{"formula": "KCu2TaS4 (potassium copper tantalum sulfide)", "sg": "Ama2", "case": "bands: hse06, direction: fastest, kelvin: 300, field: 100, length: 50, screening: 0.0301", "xc": "ensemble Monte Carlo (on r2SCAN's valleys corrected by HSE06, with an input set by hand)", "remark": "with an input chosen by hand, with couplings borrowed from higher states", "peak electron drift velocity [10⁷ cm/s]": 0.30, "applied field needed to bring electrons to 90% of their highest drift velocity [kV/cm]": 280, "electron drift velocity vd at E = 100 kV/cm [10⁷ cm/s]": 0.16, "ensemble-averaged electron energy at a field strength of 100 kV/cm [eV]": 0.056, "electron ⟨v⟩ over the first 50 nm travelled at F = 100 kV/cm [10⁷ cm/s]": 0.15, "longitudinal electron mobility (∥ E, Monte Carlo) [cm² V⁻¹ s⁻¹]": 18}
{"formula": "tricalcium aluminate", "sg": "I4/mmm", "lab value": "Ca3Al2O6 (cubic, Pa-3): density 3.04 g/cm³ (298 K)", "xc": "r²SCAN", "mass per unit volume [g/cm³]": 3.56, "decomposition energy (negative if stable) [meV/atom]": 42, "cohesive energy (E_coh) [eV atom⁻¹]": 6.02}
{"formula": "MgSiO3", "sg": "Pbcn", "lab value": "formation enthalpy -3087.9 kJ/mol for Mg2Si2O6 (protoenstatite, 298 K)", "xc": "r²SCAN", "ΔEf [eV atom⁻¹]": -3.1}
{"formula": "BaIn2As2", "sg": "P63/mmc", "xc": "r2SCAN+rVV10", "ΔEf [eV atom⁻¹]": -0.8}
{"formula": "ordered Hf0.125Zr0.875", "sg": "Immm", "case": "(015) face", "xc": "r²SCAN", "surface energy [J/m^2]": 1.9}
{"formula": "InAsTe3", "sg": "P21/c", "xc": "r²SCAN", "mass per unit volume [g/cm³]": 5.45, "decomposition energy (negative if stable) [meV/atom]": 89, "cohesive energy (E_coh) [eV atom⁻¹]": 2.56}
{"formula": "alpha-silver gallium oxide", "xc": "r²SCAN", "mass per unit volume [g/cm³]": 7.27, "decomposition energy (negative if stable) [meV/atom]": -63, "cohesive energy (E_coh) [eV atom⁻¹]": 4.27}
{"formula": "cesium hypophosphite", "sg": "Pnma", "case": "(001) face", "xc": "r²SCAN", "surface energy [J/m^2]": 0.1}
{"formula": "intermetallic Nd2MnGa6", "sg": "Fm-3m", "xc": "r²SCAN", "ΔEf [eV atom⁻¹]": -0.6}
{"formula": "lanthanum sulfide iodide", "sg": "Pbca", "xc": "HSE06+D3", "average volume per atom [Å³/atom]": 30}
{"formula": "Ta4NbGe3 (tantalum niobium germanide)", "sg": "I4/mcm", "case": "spin-orbit: if heavy", "xc": "the bands' velocities (r2SCAN, with PBEsol's spin-orbit correction)", "plasma energy ħω_p calculated with r2SCAN, including any SOC shift [eV]": 3.58}
{"formula": "intermetallic La5CoGa2", "sg": "Pbam", "xc": "r²SCAN", "spread of SC gap Δ(k) over the FS, r2SCAN [%]": 23, "ξ_clean [nm]": 32.3, "defect-free London length λL with the r2SCAN functional [nm]": 147, "twice the first moment of the Eliashberg function α²F(ω) in r2SCAN [meV²]": 75, "logarithmic average phonon frequency ω_log in r2SCAN [meV]": 6.1}
{"formula": "MgZnNi3O8 (magnesium zinc nickel oxide)", "sg": "R3m", "xc": "r2SCAN+U", "magnetization M [μB/atom]": 0.0}
{"formula": "Ti2SnO6 (titanium tin oxide)", "sg": "P42/mnm", "xc": "r²SCAN", "ion-clamped dielectric constant (r²SCAN)": 5.84}
{"formula": "Tm4ZrN5 (thulium zirconium nitride)", "sg": "I4/m", "case": "(310) face", "xc": "r²SCAN", "surface energy [J/m^2]": 1.4}
{"formula": "PbAuO2 (lead gold oxide)", "sg": "P-1", "xc": "r²SCAN", "lattice thermal conductivity along the a axis at 300 K from the Boltzmann transport equation with r2SCAN [W/m·K]": 2.07, "phonon thermal conductivity along b at 300 K from r²SCAN Boltzmann transport calculations [W/m·K]": 2.67, "c-axis phonon thermal conductivity κph at T = 300 K (Boltzmann transport equation, r²SCAN meta-GGA) [W/m·K]": 3.48, "phonon MFP at 50% of cumulative κL at 300 K from the Boltzmann transport equation with r2SCAN [nm]": 12.0, "average LTC at 300 K excluding isotope scattering, from r2SCAN Boltzmann transport calculations [W/m·K]": 2.72, "fractional four-phonon contribution to the inverse lifetime of heat-carrying phonons at 300 K from Boltzmann transport theory at the r2SCAN level [%]": 11.7}
{"formula": "intermetallic Y4RhGa3", "sg": "Pmm2", "xc": "r²SCAN", "ΔEf [eV atom⁻¹]": -0.8}
{"formula": "AgCuAl2Se4 (silver copper aluminum selenide)", "sg": "I-42m", "xc": "a fit to the RPA's screening (on r2SCAN's bands)", "inverse screening radius [Å⁻¹]": 1.22}
{"formula": "CsSmMnSe3 (cesium samarium manganese selenide)", "sg": "Cmcm", "xc": "HSE06", "remark": "4f levels left out", "computed minimum direct energy gap [eV]": 2.93}
{"formula": "silicon ditelluride", "sg": "C2/c", "case": "temperature: 600, bands: hse06, carriers: holes, doping: 19", "xc": "phonons at Γ and the response to a field (r2SCAN+rVV10)", "static dielectric constant εs (AMSET input)": 11.1, "effective polar-optical-phonon (POP) energy [meV]": 21}
{"formula": "intermetallic Pd2Al", "sg": "Pnma", "case": "(210) face", "xc": "r²SCAN", "work function Φ [eV]": 4.7}
{"formula": "NiZnAl4", "sg": "I4/mcm", "case": "spin-orbit: if heavy", "xc": "r2SCAN with the coupling to phonons", "γ (r2SCAN, with SOC correction if any) [mJ/(mol K²)]": 6.29}
{"formula": "Ti2ZnN (titanium zinc nitride)", "sg": "Cmcm", "case": "(150) face", "xc": "r²SCAN", "surface energy [J/m^2]": 1.8}
{"formula": "intermetallic Pd5Cd3", "sg": "I4/mmm", "xc": "r2SCAN+rVV10", "mass per unit volume [g/cm³]": 11.19, "decomposition energy (negative if stable) [meV/atom]": -1, "cohesive energy (E_coh) [eV atom⁻¹]": 3.68, "DOS(EF) [per eV per atom]": 0.18}
{"formula": "Hg2BeTe3 (mercury beryllium telluride)", "sg": "Cc", "xc": "r²SCAN", "average volume per atom [Å³/atom]": 30}
{"formula": "SrMn2As2 (strontium manganese arsenide)", "sg": "I4/mmm", "xc": "r²SCAN", "shear modulus [GPa]": 22, "Young's modulus [GPa]": 58}
{"formula": "LiSc4Ni3", "sg": "I4/mmm", "xc": "r²SCAN", "magnetization M [μB/atom]": 0.0}
{"formula": "intermetallic Fe5Sn7", "sg": "I4mm", "xc": "r²SCAN", "bulk elastic modulus [GPa]": 65}
{"formula": "lead hydroxychloride", "sg": "Pnma", "xc": "r2SCAN, without spin-orbit coupling, over all directions", "electron band mass [m₀]": 0.96}
{"formula": "PbCu2O2 (lead copper oxide)", "sg": "C2/c", "lab value": "band gap 1.7 eV (powder, optical measurement)", "xc": "r2SCANh", "computed minimum direct energy gap [eV]": 1.67, "mass per unit volume [g/cm³]": 8.08, "decomposition energy (negative if stable) [meV/atom]": 7}
{"formula": "ordered AlSe0.5S0.5", "sg": "P3m1", "xc": "an independent-particle absorption spectrum (r2SCAN, shifted to HSE06's gap)", "computed absorption onset relative to the band gap [eV]": 0.08, "optical birefringence at 589 nm": 0.730, "refractive index n (λ = 589 nm)": 4.36}
{"formula": "Sc3Ru2Ge3 (scandium ruthenium germanide)", "sg": "Cmcm", "xc": "r²SCAN", "average volume per atom [Å³/atom]": 18}